Relaxed structures from a DFT study of interstitial As in Si2ON2 (Cmc21)

They can include metastable forms and reference structures, such as a clean host or a free molecule. Learned potentials proposed many of the starting structures, and made any amorphous part.

A periodic cell (AsN32O16Si32, charge -5), relaxed in r2SCAN with forces of up to 0.31 eV/Å left:
81
Lattice="8.8846 -5.5009 0 -8.8846 -5.5009 0 0 -5.5009 -9.712" pbc="T T T"
Si -2.897 -12.932 -9.681
Si 2.89 -12.929 -9.68
Si -1.593 -10.207 -9.677
Si 1.581 -10.206 -9.677
Si -2.854 -7.383 -9.693
Si 2.845 -7.385 -9.691
O -4.475 -12.504 -9.62
O 4.467 -12.495 -9.624
O -0.006 -9.815 -9.549
N -6.05 -8.997 -9.016
N 6.048 -9.001 -9.017
N -1.982 -11.682 -8.941
N 1.972 -11.681 -8.941
N -6.807 -11.634 -8.869
N 6.805 -11.637 -8.871
N -2.502 -8.917 -8.943
N 2.486 -8.916 -8.941
As -0.003 -14.229 -8.779
Si -2.803 -9.081 -7.252
Si 2.792 -9.083 -7.25
Si -5.948 -9.02 -7.324
Si 5.938 -9.023 -7.326
Si -1.598 -6.252 -7.277
Si 1.593 -6.252 -7.276
Si -1.135 -11.853 -7.224
Si 1.124 -11.853 -7.226
O -0.003 -6.506 -7.026
O -4.377 -9.303 -6.894
O 4.367 -9.31 -6.901
N -2.423 -13.045 -6.58
N 2.407 -13.044 -6.577
N -6.81 -10.301 -6.487
N -1.852 -10.293 -6.534
N 1.841 -10.295 -6.53
N 6.805 -10.301 -6.489
N -2.407 -7.561 -6.504
N 2.401 -7.561 -6.503
O -0.011 -12.145 -5.872
Si -1.551 -10.178 -4.86
Si 1.539 -10.177 -4.858
Si -6.065 -7.383 -4.928
Si -2.865 -7.421 -4.869
Si 2.856 -7.422 -4.866
Si 6.054 -7.385 -4.93
Si -1.606 -4.645 -4.869
Si 1.599 -4.645 -4.867
O -4.454 -7.154 -4.713
O 4.444 -7.16 -4.708
O -0.003 -4.438 -4.675
O -0.006 -9.79 -4.467
N -2.12 -11.595 -4.076
N 2.106 -11.596 -4.073
N -6.464 -8.864 -4.085
N -2.478 -8.9 -4.097
N 2.466 -8.9 -4.095
N 6.458 -8.864 -4.086
N -2.011 -6.14 -4.083
N 2.004 -6.139 -4.081
O -0.006 -12.223 -2.698
Si 7.336 -6.276 -2.451
Si -2.879 -9.058 -2.426
Si 2.87 -9.058 -2.424
Si -7.349 -6.275 -2.446
Si -1.602 -6.309 -2.417
Si 1.592 -6.309 -2.415
Si -2.816 -3.515 -2.422
Si 2.807 -3.514 -2.42
O 4.479 -9.293 -2.253
O -0.005 -6.587 -2.267
O -4.488 -9.294 -2.249
N -2.007 -10.307 -1.689
N 2.002 -10.307 -1.686
N -2.497 -7.553 -1.674
N 2.488 -7.552 -1.672
N -1.967 -4.802 -1.664
N 1.956 -4.801 -1.663
N -6.509 -7.553 -1.633
N 6.498 -7.553 -1.635
O 0 -11.132 -0.454
Si -7.481 -4.704 -0.002
Si 7.477 -4.705 -0.005

A periodic cell (AsN32O16Si32, charge -4, atomic moments summing to 0.5 μB), relaxed in r2SCAN with forces of up to 0.24 eV/Å left:
81
Lattice="8.8846 -5.5009 0 -8.8846 -5.5009 0 0 -5.5009 -9.712" pbc="T T T"
Si -2.909 -12.943 -9.689
Si 2.901 -12.941 -9.689
Si -7.479 -10.184 -9.706
Si -1.594 -10.189 -9.677
Si 1.582 -10.188 -9.677
Si 7.471 -10.184 -9.706
Si -2.856 -7.369 -9.691
Si 2.846 -7.37 -9.691
O -4.472 -12.488 -9.606
O 4.463 -12.483 -9.607
O -0.006 -9.828 -9.516
N -6.049 -9.002 -9.015
N 6.042 -9.005 -9.015
N -1.98 -11.681 -8.933
N 1.97 -11.681 -8.934
N -6.811 -11.626 -8.867
N 6.804 -11.627 -8.867
N -2.503 -8.909 -8.942
N 2.49 -8.908 -8.942
As -0.004 -14.189 -8.772
Si -1.298 -11.874 -7.255
Si 1.286 -11.874 -7.255
Si -2.804 -9.073 -7.254
Si 2.794 -9.074 -7.254
Si -5.929 -9.046 -7.323
Si 5.92 -9.048 -7.323
Si -1.597 -6.252 -7.274
Si 1.589 -6.251 -7.274
O -0.004 -6.503 -7.02
O -4.367 -9.332 -6.892
O 4.357 -9.334 -6.895
N -2.481 -13.052 -6.572
N 2.471 -13.051 -6.572
N -6.812 -10.301 -6.484
N -1.862 -10.305 -6.541
N 1.851 -10.306 -6.541
N 6.804 -10.302 -6.483
N -2.406 -7.564 -6.499
N 2.398 -7.563 -6.499
O -0.006 -12.189 -6.167
Si -1.567 -10.17 -4.861
Si 1.557 -10.17 -4.861
Si -6.033 -7.392 -4.91
Si -2.852 -7.414 -4.86
Si 2.843 -7.415 -4.86
Si 6.024 -7.393 -4.91
Si -1.602 -4.642 -4.863
Si 1.595 -4.641 -4.864
O -4.436 -7.136 -4.679
O 4.428 -7.139 -4.677
O -0.004 -4.401 -4.675
O -0.005 -9.837 -4.514
N -2.087 -11.614 -4.095
N 2.077 -11.613 -4.094
N -6.45 -8.87 -4.082
N -2.477 -8.902 -4.095
N 2.466 -8.901 -4.095
N 6.442 -8.87 -4.082
N -1.989 -6.14 -4.078
N 1.981 -6.14 -4.077
O -0.005 -12.222 -2.664
Si -2.879 -9.06 -2.421
Si 2.869 -9.059 -2.421
Si -7.344 -6.275 -2.448
Si -1.596 -6.308 -2.41
Si 1.587 -6.308 -2.41
Si 7.334 -6.276 -2.449
Si -2.824 -3.517 -2.414
Si 2.815 -3.516 -2.414
O -4.483 -9.298 -2.24
O 4.474 -9.299 -2.242
O -0.004 -6.586 -2.237
N -2.005 -10.307 -1.687
N 1.997 -10.306 -1.687
N -2.498 -7.552 -1.67
N 2.489 -7.551 -1.67
N -1.968 -4.802 -1.653
N 1.957 -4.801 -1.654
N -6.497 -7.548 -1.636
N 6.487 -7.549 -1.636
O -0.004 -11.084 -0.422

A periodic cell (AsN32O16Si32, charge -4, atomic moments summing to 0.4 μB), relaxed in r2SCAN with forces of up to 0.30 eV/Å left:
81
Lattice="8.8846 -5.5009 0 -8.8846 -5.5009 0 0 -5.5009 -9.712" pbc="T T T"
Si -1.614 -10.2 -9.652
Si 1.55 -10.149 -9.691
Si -2.892 -7.439 -9.704
Si 2.881 -7.401 -9.689
Si -2.795 -13.018 -9.622
O 4.4 -12.642 -9.588
Si 7.597 -10.263 -9.468
O -0.034 -9.879 -9.459
O -4.394 -12.731 -9.443
N -6.896 -11.598 -9.051
N 2.449 -14.395 -8.955
N 2.442 -8.898 -8.954
N -1.947 -11.709 -8.889
N 1.938 -11.663 -8.941
N 6.793 -11.722 -8.913
N -2.568 -8.973 -8.945
N -2.279 -14.445 -8.83
O -0.225 -5.196 -8.005
Si 1.19 -6.126 -7.446
O 4.469 -9.532 -7.263
Si -6.046 -9.102 -7.291
Si -2.965 -9.088 -7.257
Si 2.927 -8.998 -7.28
Si -1.591 -11.837 -7.207
Si 1.608 -11.799 -7.248
Si 6.035 -9.132 -7.223
Si -1.609 -6.378 -7.231
O -4.514 -9.597 -7.125
O 0.017 -12.113 -6.993
N -2.941 -7.536 -6.568
N 2.899 -7.489 -6.58
N -2.491 -13.103 -6.451
N 2.556 -13.058 -6.529
N -6.984 -10.27 -6.52
N -2.012 -10.338 -6.488
N 1.999 -10.294 -6.518
N 6.751 -10.398 -6.373
As -0.015 -7.656 -6.272
Si 2.984 -7.399 -4.926
Si 1.562 -4.727 -4.871
Si 1.618 -10.141 -4.849
Si -1.514 -10.04 -4.836
Si -5.982 -7.456 -4.838
Si -2.863 -7.524 -4.844
Si 6.087 -7.406 -4.764
Si -1.604 -4.763 -4.797
O -0.015 -4.459 -4.545
O 0.069 -9.992 -4.406
O -4.445 -7.205 -4.436
O 4.53 -7.104 -4.418
N 2.006 -11.689 -4.128
N -1.877 -11.647 -4.066
N -6.435 -8.952 -4.084
N 2.584 -8.915 -4.129
N 2.065 -6.171 -4.079
N -2.573 -9.006 -3.965
N 6.485 -8.93 -4.034
N -2.066 -6.214 -4
Si 2.953 -9.037 -2.475
Si -7.232 -6.311 -2.456
Si 1.574 -6.329 -2.457
Si -1.609 -6.39 -2.381
Si 7.361 -6.282 -2.379
Si -2.776 -3.574 -2.387
Si 2.856 -3.589 -2.413
Si -2.872 -9.177 -2.291
O 0.076 -12.084 -2.168
O 4.521 -9.284 -2.163
O -0.005 -6.648 -2.236
O 4.404 -3.935 -2.077
N 2.175 -10.349 -1.746
N -6.365 -7.577 -1.669
N 2.453 -7.579 -1.679
N 1.906 -4.822 -1.658
N -2.456 -7.642 -1.579
N 6.519 -7.604 -1.627
N -1.963 -4.877 -1.611
N -1.993 -10.399 -1.52
O 0.113 -9.637 -0.402
Si -7.255 -4.625 -0.129
Si 2.823 -7.414 -0.012

A periodic cell (AsN32O16Si32, charge -4, atomic moments summing to 0.4 μB), relaxed in r2SCAN with forces of up to 0.17 eV/Å left:
81
Lattice="8.8846 -5.5009 0 -8.8846 -5.5009 0 0 -5.5009 -9.712" pbc="T T T"
Si -2.871 -12.873 -9.708
Si 1.619 -10.159 -9.691
Si 7.233 -10.156 -9.687
Si -7.388 -10.134 -9.693
Si -1.532 -10.141 -9.7
Si 2.83 -7.368 -9.705
O -4.462 -12.565 -9.52
O 4.428 -12.643 -9.46
O -0.083 -15.357 -9.405
O 0.047 -9.867 -9.416
N -2.54 -14.386 -8.924
N 2.351 -14.371 -8.942
N 1.983 -11.658 -8.945
N 6.872 -11.656 -8.941
N -6.931 -11.622 -8.918
N -1.993 -11.625 -8.922
N -2.378 -8.872 -8.949
N 2.499 -8.884 -8.926
O -4.455 -9.48 -7.553
Si -1.633 -11.765 -7.253
Si 1.557 -11.811 -7.274
Si -5.989 -9.015 -7.283
Si -2.918 -9.023 -7.295
Si -1.594 -6.31 -7.267
Si 2.841 -9.045 -7.249
Si 6.001 -9.049 -7.247
Si 1.598 -6.256 -7.249
O -0.048 -12.048 -7.086
O 0.012 -6.537 -7.075
O 4.421 -9.332 -7.023
N 2.423 -13.051 -6.536
N -2.512 -13.037 -6.499
N -6.838 -10.291 -6.479
N -2.074 -10.297 -6.483
N 1.925 -10.291 -6.535
N 6.912 -10.295 -6.527
N -2.458 -7.56 -6.54
N 2.475 -7.531 -6.502
O -4.473 -8.357 -5.317
Si 1.496 -10.187 -4.851
Si -1.612 -10.095 -4.831
O -0.052 -9.686 -4.778
Si -5.843 -7.414 -4.839
Si -3.095 -7.429 -4.848
Si 2.822 -7.401 -4.813
Si 6.024 -7.404 -4.811
Si -1.533 -4.69 -4.846
Si 1.574 -4.589 -4.829
O 0.013 -4.179 -4.79
O 4.424 -7.109 -4.585
N 1.537 -11.727 -4.157
N -1.567 -6.225 -4.151
N -1.951 -11.634 -4.076
N 2.404 -8.893 -4.097
N 6.44 -8.898 -4.089
N 1.915 -6.129 -4.075
N -6.533 -8.858 -3.996
N -2.399 -8.867 -4.003
As -4.457 -5.916 -3.777
Si 2.899 -9.201 -2.451
Si -7.401 -6.288 -2.465
Si -1.507 -6.296 -2.466
Si -2.872 -8.99 -2.408
Si 1.597 -6.315 -2.388
Si 7.261 -6.305 -2.389
Si -2.916 -3.672 -2.436
Si 2.834 -3.489 -2.406
O -4.461 -9.264 -2.137
O -0.078 -12.091 -2.025
O 0.049 -6.601 -2.017
O 4.435 -9.199 -1.877
N 2.492 -7.591 -1.696
N 6.373 -7.581 -1.69
N -2.045 -10.303 -1.629
N 1.829 -10.288 -1.638
N -6.533 -7.542 -1.608
N -2.388 -7.543 -1.61
N -1.867 -4.792 -1.647
N 2.013 -4.806 -1.63
Si 2.846 -7.438 -0.027
Si -2.874 -1.933 -0.022

A periodic cell (AsN32O16Si32, charge -2, atomic moments summing to 0.6 μB), relaxed in r2SCAN with forces of up to 0.41 eV/Å left:
81
Lattice="8.8846 -5.5009 0 -8.8846 -5.5009 0 0 -5.5009 -9.712" pbc="T T T"
Si -1.588 -10.192 -9.708
Si 1.578 -10.192 -9.708
O -4.466 -12.593 -9.533
O 4.457 -12.592 -9.535
O -0.005 -9.873 -9.483
N -2.566 -14.458 -9.015
N 2.558 -14.458 -9.015
N -6.94 -11.672 -8.965
N -2.006 -11.657 -8.961
N 1.997 -11.657 -8.961
N 6.931 -11.672 -8.965
N -2.48 -8.914 -8.98
N 2.47 -8.914 -8.979
As -0.004 -13.721 -7.76
Si -6.01 -9.05 -7.303
Si -2.862 -9.108 -7.307
Si 2.853 -9.108 -7.307
Si 6.001 -9.05 -7.303
Si -1.598 -6.315 -7.291
Si 1.587 -6.314 -7.291
Si -1.435 -11.964 -7.249
Si 1.426 -11.964 -7.249
O -4.437 -9.407 -7.107
O 4.427 -9.404 -7.106
O -0.005 -6.583 -7.054
N -1.98 -10.34 -6.568
N 1.972 -10.341 -6.568
N -2.66 -13.031 -6.522
N 2.652 -13.031 -6.523
N -6.848 -10.347 -6.513
N 6.838 -10.347 -6.513
N -2.492 -7.581 -6.543
N 2.481 -7.58 -6.543
O -0.004 -11.692 -6.292
Si -1.536 -10.197 -4.926
Si 1.526 -10.198 -4.926
Si -5.969 -7.409 -4.862
Si -2.847 -7.44 -4.867
Si 2.838 -7.441 -4.867
Si 5.96 -7.41 -4.861
Si -1.587 -4.672 -4.877
Si 1.579 -4.672 -4.876
O -0.004 -4.362 -4.655
O -0.005 -9.752 -4.532
O -4.403 -7.11 -4.523
O 4.394 -7.111 -4.524
N -1.98 -11.678 -4.123
N 1.97 -11.678 -4.124
N -2.493 -8.953 -4.134
N 2.483 -8.953 -4.134
N -6.406 -8.923 -4.112
N 6.398 -8.923 -4.112
N -1.923 -6.188 -4.114
N 1.915 -6.189 -4.114
Si -2.899 -9.079 -2.474
Si 2.89 -9.08 -2.474
Si -7.304 -6.311 -2.471
Si 7.295 -6.311 -2.471
Si -1.574 -6.336 -2.438
Si 1.565 -6.335 -2.439
Si -2.84 -3.572 -2.443
Si 2.831 -3.572 -2.443
O -0.005 -12.089 -2.247
O -4.478 -9.37 -2.219
O 4.468 -9.37 -2.22
O -0.005 -6.665 -2.179
N -2.05 -10.346 -1.704
N 2.04 -10.347 -1.705
N -6.44 -7.575 -1.687
N -2.504 -7.577 -1.701
N 2.494 -7.577 -1.701
N 6.431 -7.575 -1.687
N -1.938 -4.823 -1.689
N 1.928 -4.823 -1.689
O -0.004 -9.983 -0.107
Si -7.28 -4.679 -0.058
Si 7.272 -4.679 -0.058
Si -2.881 -7.408 -0.018
Si 2.871 -7.407 -0.019
Si -2.855 -1.92 -0.021
Si 2.845 -1.92 -0.021

A periodic cell (AsN32O16Si32, charge -5), relaxed in HSE06 with forces of up to 0.12 eV/Å left:
81
Lattice="8.8846 -5.5009 0 -8.8846 -5.5009 0 0 -5.5009 -9.712" pbc="T T T"
Si -2.89 -12.935 -9.677
Si 2.883 -12.932 -9.677
Si -1.592 -10.208 -9.673
Si 1.582 -10.207 -9.674
Si -2.859 -7.383 -9.691
Si 2.851 -7.384 -9.691
O -4.469 -12.508 -9.625
O 4.462 -12.501 -9.627
O -0.005 -9.824 -9.553
N -6.053 -8.995 -9.014
N 6.049 -8.999 -9.014
N -1.984 -11.68 -8.937
N 1.975 -11.679 -8.937
N -6.805 -11.632 -8.871
N 6.801 -11.634 -8.872
N -2.499 -8.915 -8.941
N 2.486 -8.914 -8.94
As -0.003 -14.235 -8.772
Si -2.808 -9.082 -7.251
Si 2.797 -9.083 -7.251
Si -5.955 -9.016 -7.327
Si 5.945 -9.018 -7.328
Si -1.598 -6.249 -7.278
Si 1.591 -6.249 -7.277
Si 1.127 -11.85 -7.227
Si -1.138 -11.85 -7.227
O -0.004 -6.503 -7.028
O -4.383 -9.302 -6.901
O 4.372 -9.307 -6.907
N -2.421 -13.042 -6.579
N 2.408 -13.041 -6.578
N -6.81 -10.301 -6.486
N -1.855 -10.294 -6.533
N 1.845 -10.295 -6.532
N 6.802 -10.301 -6.486
N -2.409 -7.561 -6.505
N 2.402 -7.561 -6.505
O -0.009 -12.141 -5.895
Si -1.55 -10.18 -4.862
Si 1.539 -10.18 -4.861
Si -6.064 -7.384 -4.931
Si -2.867 -7.421 -4.868
Si 2.857 -7.422 -4.867
Si 6.054 -7.386 -4.931
Si -1.605 -4.645 -4.866
Si 1.598 -4.645 -4.866
O -4.455 -7.156 -4.713
O 4.446 -7.16 -4.709
O -0.004 -4.437 -4.674
O -0.006 -9.799 -4.471
N -2.12 -11.596 -4.073
N 2.108 -11.597 -4.071
N -6.463 -8.864 -4.084
N -2.475 -8.902 -4.097
N 2.463 -8.901 -4.096
N 6.456 -8.864 -4.083
N -2.014 -6.139 -4.08
N 2.006 -6.139 -4.079
O -0.006 -12.213 -2.688
Si -2.878 -9.058 -2.424
Si 2.868 -9.057 -2.424
Si -7.346 -6.275 -2.446
Si -1.601 -6.309 -2.414
Si 1.592 -6.309 -2.414
Si 7.334 -6.276 -2.449
Si -2.819 -3.518 -2.419
Si 2.81 -3.517 -2.419
O -4.486 -9.292 -2.251
O 4.476 -9.292 -2.254
O -0.005 -6.579 -2.269
N -2.01 -10.31 -1.685
N 2.003 -10.309 -1.685
N -2.494 -7.555 -1.672
N 2.486 -7.554 -1.671
N -1.969 -4.803 -1.659
N 1.959 -4.802 -1.66
N -6.509 -7.556 -1.632
N 6.498 -7.556 -1.633
O -0.002 -11.129 -0.459
Si -7.495 -4.705 -0.004
Si 7.489 -4.706 -0.005

A periodic cell (AsN32O16Si32, charge -4, net moment 1 μB), relaxed in HSE06 with forces of up to 0.15 eV/Å left:
81
Lattice="8.8846 -5.5009 0 -8.8846 -5.5009 0 0 -5.5009 -9.712" pbc="T T T"
Si -2.902 -12.946 -9.685
Si 2.894 -12.945 -9.685
Si -7.492 -10.188 -9.71
Si -1.593 -10.188 -9.674
Si 1.583 -10.188 -9.675
Si 7.484 -10.188 -9.71
Si -2.86 -7.369 -9.69
Si 2.851 -7.369 -9.69
O -4.466 -12.493 -9.609
O 4.458 -12.489 -9.61
O -0.005 -9.833 -9.527
N -6.049 -9 -9.012
N 6.042 -9.002 -9.012
N -1.981 -11.679 -8.929
N 1.971 -11.678 -8.929
N -6.809 -11.623 -8.868
N 6.801 -11.623 -8.868
N -2.5 -8.906 -8.94
N 2.489 -8.906 -8.94
As -0.004 -14.191 -8.777
Si -1.303 -11.869 -7.257
Si 1.293 -11.869 -7.257
Si -2.809 -9.073 -7.253
Si 2.799 -9.073 -7.254
Si -5.936 -9.042 -7.326
Si 5.927 -9.043 -7.326
Si -1.596 -6.249 -7.275
Si 1.587 -6.248 -7.275
O -0.004 -6.5 -7.02
O -4.372 -9.328 -6.898
O 4.362 -9.329 -6.901
N -2.481 -13.047 -6.571
N 2.471 -13.046 -6.571
N -6.812 -10.301 -6.482
N -1.865 -10.307 -6.54
N 1.855 -10.308 -6.54
N 6.803 -10.301 -6.481
N -2.407 -7.564 -6.5
N 2.399 -7.564 -6.5
O -0.006 -12.19 -6.197
Si -1.567 -10.172 -4.861
Si 1.557 -10.172 -4.861
Si -6.032 -7.393 -4.911
Si -2.852 -7.415 -4.86
Si 2.843 -7.414 -4.859
Si 6.023 -7.394 -4.911
Si -1.602 -4.642 -4.861
Si 1.594 -4.642 -4.861
O -4.436 -7.139 -4.679
O 4.428 -7.141 -4.677
O -0.004 -4.402 -4.672
O -0.005 -9.845 -4.519
N -2.086 -11.615 -4.093
N 2.077 -11.615 -4.092
N -6.448 -8.869 -4.081
N -2.472 -8.902 -4.093
N 2.461 -8.901 -4.094
N 6.44 -8.87 -4.08
N -1.991 -6.14 -4.075
N 1.983 -6.139 -4.075
O -0.005 -12.215 -2.659
Si -2.877 -9.06 -2.419
Si 2.867 -9.059 -2.419
Si -7.342 -6.277 -2.446
Si -1.596 -6.307 -2.408
Si 1.587 -6.307 -2.408
Si 7.332 -6.277 -2.446
Si -2.827 -3.519 -2.412
Si 2.818 -3.519 -2.413
O -4.481 -9.297 -2.242
O 4.471 -9.297 -2.244
O -0.005 -6.578 -2.24
N -2.007 -10.309 -1.685
N 1.997 -10.308 -1.686
N -2.495 -7.553 -1.668
N 2.486 -7.552 -1.668
N 1.961 -4.802 -1.65
N -6.497 -7.551 -1.633
N 6.488 -7.552 -1.634
N -1.971 -4.803 -1.649
O -0.004 -11.09 -0.431

A periodic cell (AsN32O16Si32, charge -4, net moment 1 μB), relaxed in DD-RSH-CAM with forces of up to 0.11 eV/Å left:
81
Lattice="8.8846 -5.5009 0 -8.8846 -5.5009 0 0 -5.5009 -9.712" pbc="T T T"
Si -2.918 -12.95 -9.681
Si 2.909 -12.949 -9.682
Si -1.594 -10.197 -9.675
Si 1.584 -10.197 -9.676
Si -2.844 -7.378 -9.689
Si 2.835 -7.379 -9.689
O -4.485 -12.543 -9.634
O 4.476 -12.54 -9.635
O -0.005 -9.891 -9.584
N -6.062 -8.987 -8.996
N 6.054 -8.989 -8.996
N -2.014 -11.673 -8.917
N 2.005 -11.673 -8.917
N -6.811 -11.629 -8.863
N 6.802 -11.629 -8.862
N -2.463 -8.902 -8.927
N 2.453 -8.902 -8.927
As -0.004 -14.212 -8.807
Si -1.327 -11.849 -7.255
Si 1.317 -11.85 -7.255
Si -5.931 -9.033 -7.32
Si 5.922 -9.034 -7.32
Si -1.593 -6.241 -7.269
Si 1.584 -6.24 -7.269
Si -2.805 -9.061 -7.248
Si 2.796 -9.06 -7.249
O -0.004 -6.46 -7.036
O -4.366 -9.281 -6.921
O 4.356 -9.281 -6.923
N -2.468 -13.051 -6.557
N 2.459 -13.05 -6.556
N -6.793 -10.301 -6.475
N -1.897 -10.308 -6.521
N 1.888 -10.309 -6.522
N 6.784 -10.302 -6.474
N -2.388 -7.562 -6.487
N 2.38 -7.561 -6.486
O -0.005 -12.173 -6.261
Si -1.571 -10.178 -4.852
Si 1.561 -10.178 -4.853
Si -6.029 -7.402 -4.904
Si -2.852 -7.42 -4.852
Si 2.843 -7.42 -4.852
Si 6.02 -7.402 -4.904
Si -1.601 -4.649 -4.86
Si 1.593 -4.649 -4.86
O -4.436 -7.189 -4.692
O 4.427 -7.19 -4.691
O -0.004 -4.449 -4.696
O -0.005 -9.893 -4.552
N -2.101 -11.618 -4.087
N 2.091 -11.618 -4.087
N -6.468 -8.87 -4.073
N -2.448 -8.897 -4.08
N 2.438 -8.897 -4.08
N 6.46 -8.871 -4.072
N -2.012 -6.136 -4.066
N 2.004 -6.136 -4.066
O -0.005 -12.15 -2.663
Si -2.874 -9.05 -2.412
Si 2.865 -9.049 -2.412
Si -7.339 -6.274 -2.447
Si -1.598 -6.3 -2.405
Si 1.589 -6.3 -2.405
Si 7.329 -6.275 -2.447
Si -2.83 -3.515 -2.411
Si 2.821 -3.514 -2.411
O -4.477 -9.243 -2.264
O 4.468 -9.243 -2.265
O -0.005 -6.52 -2.263
N -2.028 -10.317 -1.682
N 2.019 -10.316 -1.682
N -2.473 -7.555 -1.655
N 2.463 -7.554 -1.655
N -6.524 -7.559 -1.628
N 6.515 -7.56 -1.628
N -2.007 -4.81 -1.64
N 1.997 -4.81 -1.641
O -0.005 -11.09 -0.44
Si -7.497 -4.708 -0.006
Si 7.488 -4.708 -0.006

A periodic cell (AsN32O16Si32, charge -5), relaxed in DD-RSH-CAM:
81
Lattice="8.8846 -5.5009 0 -8.8846 -5.5009 0 0 -5.5009 -9.712" pbc="T T T"
Si -2.905 -12.936 -9.674
Si 2.897 -12.934 -9.674
O 4.478 -12.551 -9.651
Si -1.594 -10.217 -9.675
Si 1.583 -10.217 -9.676
Si -2.845 -7.391 -9.691
Si 2.836 -7.391 -9.691
O -4.487 -12.554 -9.65
O -0.005 -9.887 -9.6
N -6.064 -8.983 -8.999
N 6.058 -8.985 -9
N -2.016 -11.674 -8.931
N 2.006 -11.673 -8.931
N -6.809 -11.637 -8.868
N 6.802 -11.638 -8.869
N -2.462 -8.909 -8.931
N 2.45 -8.908 -8.931
As -0.004 -14.249 -8.786
Si -5.945 -9.011 -7.322
Si 5.936 -9.012 -7.323
Si -1.596 -6.243 -7.273
Si 1.588 -6.243 -7.273
Si -1.146 -11.843 -7.223
Si 1.136 -11.842 -7.223
Si -2.8 -9.073 -7.249
Si 2.79 -9.074 -7.249
O -0.004 -6.466 -7.044
O -4.371 -9.266 -6.926
O 4.361 -9.267 -6.929
N -2.413 -13.05 -6.565
N 2.402 -13.049 -6.564
N -6.791 -10.304 -6.48
N -1.873 -10.296 -6.519
N 1.864 -10.296 -6.518
N 6.782 -10.305 -6.48
N -2.393 -7.56 -6.494
N 2.385 -7.56 -6.493
O -0.007 -12.129 -5.934
Si -1.553 -10.184 -4.856
Si 1.543 -10.184 -4.855
Si -6.06 -7.393 -4.925
Si -2.868 -7.427 -4.862
Si 2.858 -7.427 -4.862
Si 6.051 -7.394 -4.926
Si -1.605 -4.653 -4.866
Si 1.596 -4.652 -4.866
O -4.454 -7.199 -4.722
O 4.445 -7.201 -4.721
O -0.004 -4.479 -4.7
O -0.005 -9.84 -4.497
N -2.126 -11.602 -4.073
N 2.115 -11.602 -4.072
N -6.48 -8.866 -4.078
N -2.458 -8.899 -4.085
N 2.447 -8.899 -4.085
N 6.473 -8.867 -4.077
N -2.03 -6.138 -4.073
N 2.022 -6.138 -4.072
O -0.005 -12.145 -2.677
Si 7.328 -6.271 -2.451
Si -2.877 -9.048 -2.418
Si 2.868 -9.048 -2.418
Si -7.339 -6.27 -2.45
Si -1.602 -6.302 -2.412
Si 1.593 -6.301 -2.412
Si -2.822 -3.513 -2.419
Si 2.813 -3.512 -2.419
O -4.484 -9.24 -2.271
O 4.474 -9.24 -2.272
O -0.004 -6.523 -2.29
N -2.032 -10.315 -1.68
N 2.023 -10.314 -1.68
N -2.473 -7.556 -1.661
N 2.464 -7.555 -1.661
N -2.001 -4.808 -1.653
N 1.991 -4.808 -1.654
N -6.532 -7.561 -1.629
N 6.522 -7.562 -1.63
O -0.003 -11.109 -0.459
Si -7.497 -4.719 -0.008
Si 7.49 -4.72 -0.009
